formula; symmetry; case; measured; functional; remark; result
SnSiO4; Pmn21, #31; -; -; HSE06; -; calculated smallest direct gap 3.997 eV
calcium carbide-II; C2/c, #15; -; CaC2 (CaC2-I, tetragonal, I4/mmm): bulk modulus 62 GPa (powder, in situ high-pressure XRD); r2SCAN; -; bulk modulus 56 GPa
ScAlN2; R3m, #160; +3% (0001) biaxial strain; -; PBEsol; -; "lowest optical phonon at the zone centre (negative if imaginary) 178.2 cm⁻¹; mean lattice thermal conductivity at 300 K 52.28 W/(m K); lattice thermal conductivity across the c axis at 300 K 57.89 W/(m K); lattice thermal conductivity along the c axis at 300 K 41.05 W/(m K); mean lattice thermal conductivity at 300 K with a single isotope of each element 52.31 W/(m K)"
Rb4Li2BiSb; Amm2, #38; under uniaxial strain of -3% in the [001] direction; -; mTASK; -; calculated band gap 2.97 eV
MoFeCoPb; F-43m, #216; at the lattice parameters of CrFeCoPb; -; r2SCAN; -; "density of states within about 0.2 eV of the Fermi level 0.795 states/eV per atom; mean Fermi velocity 2.146 10⁵ m/s; spin polarisation near the Fermi level 80.07 %; largest spin moment on one atom 1.599 μB"
Lu2OSeF2; R-3m, #166; -1% (11-20) biaxial strain; -; r2SCAN; -; calculated smallest direct gap 3.321 eV
ScAsS4; P-1; -; -; r2SCAN+D3(BJ); doubtful; hole mass (harmonic mean over directions) 1.581 m_e
BaSnSSe; Pmm2, #25; -; -; WC; -; formation energy -1.38 eV per atom
Ca2Sn3O8; C2/m, #12; under uniaxial strain of +2% in the [010] direction, other dimensions fixed; -; optB88-vdW; -; calculated smallest direct gap 2.338 eV
Rh2O3(II)-type indium oxide; -; -; -; HSE06; -; lowest optical phonon at the zone centre (negative if imaginary) 98.40 cm⁻¹
Cr2S3Se; P3m1, #156; -; -; LDA; -; calculated band gap 0.19 eV
MnHfO3; R-3, #148; -; -; MACE-MPA-0 (machine-learned potential); -; lowest optical phonon at the zone centre (negative if imaginary) 109.8 cm⁻¹
InAlN2; R-3m, #166; under 10 GPa; Al0.5In0.5N (alloy, wurtzite, P63mc): optical gap 2.56 eV (film, sputtered on sapphire, degenerate n-type 10^20-10^21 cm-3, Burstein-Moss shifted); BLYP+D3(BJ); -; calculated band gap 2.19 eV
silicon carbide (SiC); P-6m2, #187; under 4 GPa; -; r2SCAN+rVV10; -; change in volume -9.404 %
LaPbO2Br; I4mm, #107; -1% (001) biaxial strain; -; r2SCANh; -; calculated band gap 4.16 eV
GeBi4STe6; P-3m1, #164; -; -; rVV10; -; formation energy -0.25 eV per atom
NbWB2; Amm2; -; -; MACE-MPA-0 (machine-learned potential); -; formation energy -0.61 eV per atom
Sr2STe; R3m, #160; at the lattice parameters of Ba2STe; -; HSE06; -; calculated band gap 2.37 eV
Mo3S3Se2Te; Cm, #8; -; -; rVV10; -; lowest optical phonon at the zone centre (negative if imaginary) 90.36 cm⁻¹
Ti6PdAg; Pm-3; -; -; EAM (force field); without LO-TO splitting; highest zone-center phonon frequency 386 cm⁻¹
Cr2AlB; P63/mmc, #194; -; -; r2SCAN; -; "lattice constant a 2.869 Å; lattice constant c 12.61 Å; density 5.237 g/cm³; mean distance to the nearest neighbour 2.156 Å; shortest distance from Cr to its first shell of neighbours 2.002 Å; longest distance from Cr to its first shell of neighbours 2.002 Å"
ZnLi3; I4/mmm; -; -; r2SCAN; -; volume 16.4 Å³ per atom
barium diselenide (BaSe2); I4/mmm, #139; -; -; PBEsol; doubtful; static dielectric constant 13.5
GaPSSe3; P1, #1; at the lattice parameters of AlPSSe3; -; r2SCAN; -; calculated band gap 1.97 eV
Ta2CN; P3m1, #156; -; -; HSE06; without LO-TO splitting; highest zone-center phonon frequency 696 cm⁻¹
Li2AgBiBr6; R3, #146; +1% (0001) biaxial strain; -; r2SCAN; -; "lowest optical phonon at the zone centre (negative if imaginary) 38.56 cm⁻¹; mean electronic relative permittivity 4.373; long-wavelength refractive index (mean over directions) 2.091; birefringence (extraordinary less ordinary index) -0.008"
Ti6InGa; P-6m2, #187; -; -; PBEsol; -; volume 16.6 Å³ per atom
HfZrAsP; P-6m2, #187; -; -; MACE-MPA-0 (machine-learned potential); -; volume 19.2 Å³ per atom
FePt3; P4/mmm, #123; -; -; LDA; -; calculated band gap 0.00 eV
Ag2Au; Immm; -; -; AM05; -; "density of states within about 0.2 eV of the Fermi level 0.272 states/eV per atom; mean Fermi velocity 11.36 10⁵ m/s"
TiRu3C; Pm-3m, #221; at the lattice parameters of ZrRu3C; -; optB86b-vdW; -; density of states within about 0.2 eV of the Fermi level 0.310 states/eV per atom
RhCu2In; P4/mmm, #123; -; -; PBEsol; -; resistivity at 300 K 9.0 μΩ cm